Simulation summary

| Formula | Symmetry | Case | Functional | Result | experiment |
|---|---|---|---|---|---|
| ordered Cd0.25Zn0.75O | No. 8 | - | HSE06@PBE | computed band gap 2.0 eV | Cd0.25Zn0.75O (alloy, P63mc): band gap = 2.46 eV (film, near-band-edge luminescence) |
| antiperovskite Fe3RhN | Pm-3m | +1% biaxial strain in the (001) plane | PBEsol | computed band gap 0.0 eV | - |
| PtPdSe2S2 | - | 2D form, ε_xx = +2.25%, other strain components zero, x ∥ shortest lattice vector | HSE06@PBE | computed smallest direct gap 2.288 eV | - |
| cubic perovskite strontium cobaltite | No. 221 | +1% equibiaxial strain in (111) | PBEsol | lattice constant a 3.800 Å; density 5.889 g/cm³; mean distance to the nearest neighbour 2.054 Å; shortest distance from Co to its first shell of neighbours 1.900 Å; longest distance from Co to its first shell of neighbours 1.900 Å; strain normal to the (111) plane -0.658 % | SrCoO3 (cubic perovskite, Pm-3m): a = 3.836 Å (polycrystal, high-pressure synthesis); unstrained SrCoO3 (perovskite, Pm-3m): density = 5.605 g/cm³ (from unit-cell volume) |
| MgCaOS | No. 160 | - | revTPSS | hole mass (harmonic mean over directions) 0.591 m_e | - |
| tungsten ruthenium silicide (WRuSi4) | No. 12 | - | PET-MAD-S 1.6 (machine-learned potential) | lowest optical phonon at the zone centre (negative if imaginary) 84.87 cm⁻¹ | - |
| lithium niobium sulfide (LiNbS2) | No. 187 | - | PBEsol | density 4.350 g/cm³; mean distance to the nearest neighbour 2.468 Å; lattice constant a 3.288 Å; lattice constant c 26.74 Å | - |
| ordered NiGe0.125Si0.875 | No. 146 | - | PBE | density 6.521 g/cm³; mean distance to the nearest neighbour 2.377 Å; lattice constant a 6.417 Å; lattice constant c 15.83 Å; mean distance from the Ni site to its 13 nearest neighbours 2.605 Å | - |